Simulation summary

| Crystal | Symmetry | Case | Method | Result | experiment |
|---|---|---|---|---|---|
| TiWAl2 | I4/mmm | - | PET-OMat-S (machine-learned potential) | E_form -0.22 eV per atom | - |
| CsCl-type LiHg | - | +1.5% strain applied along the [110] axis | PET-OMat-S (machine-learned potential) | volume 18.7 Å3/atom | unstrained LiHg (Pm-3m): volume 17.76 Å³/atom (diffraction) |